First-principles data

Q: What does DFT (r2SCAN) give for B2PAs (space group I-42d) (-1.5% uniaxial strain along [110]) (remark: without LO-TO splitting)?
A: The highest phonon wavenumber at q = 0 (without LO–TO splitting) is 801 cm-1.

As measured, Cd0.5Ca0.5O (alloy, Fm-3m) has an optical gap of 2.83 eV.
Task: estimate the GW (G₀W₀@r2SCAN) result for CaCdO2 (space group P4/mmm, no. 123).
Answer: calculated band gap Eg 1.68 eV